With SevenNet-0 (machine-learned potential), we obtain for TiRuO₄ (space group P4̄2₁m) a K0 of 223 GPa. Measurements on ZnTe (zincblende, F-43m) find a bulk modulus of 51 GPa. Calculations on rock-salt ZnTe (space group Fm-3m) with MACE-MPA-0 (machine-learned potential) yield a K0 of 47 GPa. Calculations on SrAlS₂F (space group P4/mmm) with PBEsol yield a K0 of 87 GPa. With MACE-MPA-0 (machine-learned potential), we obtain for TiMoN₂ (space group P3̄m1) a K0 of 360 GPa. With MACE-MPA-0 (machine-learned potential), we obtain for Ga₂TeS (space group R3̄m) a K0 of 62 GPa. Calculations on In₂SeS (space group Pmn2₁) with PBEsol yield a K0 of 32 GPa. Calculations on Sr₂ScTaO₆ (space group Amm2) with MACE-MPA-0 (machine-learned potential) yield a K0 of 133 GPa. With PBEsol, we obtain for Al₃P₂As (space group Imm2) a K0 of 82 GPa. With PET-MAD-S 1.6 (machine-learned potential), we obtain for In2AuGaP4 (space group Pmm2) a K0 of 75 GPa. Calculations on HgCd₂STe₂ (space group P3m1) with PET-OMat-S (machine-learned potential) yield a K0 of 38 GPa. With PET-OMat-S (machine-learned potential), we obtain for Sn₆BiAs₃ (space group R3̄m) a K0 of 34 GPa. With PET-OMat-S (machine-learned potential), we obtain for GaIn₂AsSb₂ (space group Imm2) a K0 of 42 GPa. With PET-OMat-S (machine-learned potential), we obtain for Hf₂ZrMoN₄ (space group P4mm) a K0 of 254 GPa. Calculations on Li₂Pb (space group Fd3̄m) with LDA yield a K0 of 31 GPa. With PBE, we obtain for Mg4PI5 (space group P-62m) a K0 of 22 GPa. When Cu2ZnSnS4 (ordered kesterite, I-4) is measured, the bulk modulus is 74 GPa (300 K, high-pressure powder XRD). With PBEsol, we obtain for Cu2ZnSnS4 (space group I-42m) a K0 of 80 GPa. With LDA, we obtain for Tl₄SnS₄ (space group P4̄3m) a K0 of 40 GPa. Calculations on LiAlW₂O₈ (space group P2) with PET-OMAD-S (machine-learned potential) yield a K0 of 142 GPa. With LDA, we obtain for AlGa₂N₃ (space group P3m1) a K0 of 205 GPa. Calculations on In₄PAs₂Sb (space group Cm) with PBEsol yield a K0 of 54 GPa. Calculations on In₃GaPSb₃ (space group Amm2) with PET-MAD-S 1.6 (machine-learned potential) yield a K0 of 48 GPa. With SevenNet-l3i5 (machine-learned potential), we obtain for Co₅Pd₃ (space group Pm) a K0 of 196 GPa. With SevenNet-l3i5+D3(BJ) (machine-learned potential), we obtain for ScIn₃O₆ (space group R3̄) a K0 of 161 GPa. With PET-OMat-S (machine-learned potential), we obtain for Fe₃Co₃Pb₂C₂ (space group P4̄m2) a K0 of 124 GPa. Measurements on Cu (Fm-3m) find a bulk modulus of 137 GPa (300 K). With LDA, we obtain for Cu (space group Fm3̄m) (remark: doubtful) a K0 of 201 GPa. Calculations on CuSnO₂ (space group P4mm) with rev-vdW-DF2 yield a K0 of 35 GPa. With PET-MAD-S 1.6 (machine-learned potential), we obtain for MgHg₇S₆Se₂ (space group P3m1) a K0 of 52 GPa. Calculations on ZrTi3Si3Ge (space group Pm) with PET-OMat-S (machine-learned potential) yield a K0 of 138 GPa. With WC, we obtain for Li6CoMnN4 (space group I222) (remark: doubtful) a K0 of 111 GPa. Calculations on GeSSe (space group P3m1) with PET-MAD-S 1.6+D3(BJ) (machine-learned potential) yield a K0 of 39 GPa. Experiment gives ScAlO3 (GdFeO3-type perovskite, Pnma) a bulk modulus of 218 GPa (isothermal, from high-pressure compression). Calculations on ScAlO3 (space group Cm) with PBEsol yield a K0 of 130 GPa. In experiments on InP (cubic, F-43m), the bulk modulus is 71 GPa. Calculations on InP (space group P6₃/mmc) with PBE yield a K0 of 72 GPa.